Computed values

Calculations on γ-TiAl [P4/mmm] (+2% uniaxial strain along [100]) with MACE-MPA-0 (machine-learned potential) (remark: without LO-TO splitting) yield an ω_max(Γ) of 278 cm⁻¹.
Calculations on RuHfCa₂O₆ [#87] with MACE-MPA-0 (machine-learned potential) (remark: without LO-TO splitting) yield an ω_max(Γ) of 780 cm⁻¹.
Calculations on PtMnAs [#216] with r2SCAN (remark: without LO-TO splitting) yield an ω_max(Γ) of 198 cm⁻¹.
With PBE, we obtain for ZnMgO₂ [#166] (+1.5% uniaxial strain along [0001]) (remark: without LO-TO splitting) an ω_max(Γ) of 515 cm⁻¹.
With PBE+D3(BJ), we obtain for beta-InSe (remark: without LO-TO splitting) an ω_max(Γ) of 223 cm⁻¹. Measurements on InSe (P63/mmc) find a highest zone-centre phonon of 227 cm⁻¹ (micro-Raman at room temperature).
With PBE, we obtain for rock-salt PbSe (remark: without LO-TO splitting) an ω_max(Γ) of 27 cm⁻¹. Measurements on it find a zone-centre TO phonon of 44 cm⁻¹ (300 K).
With SevenNet-l3i5 (machine-learned potential), we obtain for Pb₂TiO₆ [#21] (remark: without LO-TO splitting) an ω_max(Γ) of 812 cm⁻¹.
Calculations on Mo6NiSe8 [R-3] with MACE-MPA-0 (machine-learned potential) (remark: without LO-TO splitting) yield an ω_max(Γ) of 279 cm⁻¹.
Calculations on Cu₂CdO₃ [#156] with SevenNet-l3i5 (machine-learned potential) (remark: without LO-TO splitting) yield an ω_max(Γ) of 448 cm⁻¹.
Calculations on Eu3STe2 [P-3m1] with SevenNet-l3i5 (machine-learned potential) (remark: without LO-TO splitting) yield an ω_max(Γ) of 167 cm⁻¹.
With PBEsol, we obtain for Al₅CuMoTa [#123] (remark: without LO-TO splitting) an ω_max(Γ) of 372 cm⁻¹.
Calculations on anti-CdI2-type Ag₂O (+3% biaxial strain in the (0001) plane) with PET-MAD-S 1.6 (machine-learned potential) (remark: without LO-TO splitting) yield an ω_max(Γ) of 309 cm⁻¹. Experiment gives unstrained Ag2O (Pn-3m) a highest zone-centre phonon of 540 cm⁻¹ (powder, 300 K, far-infrared absorption).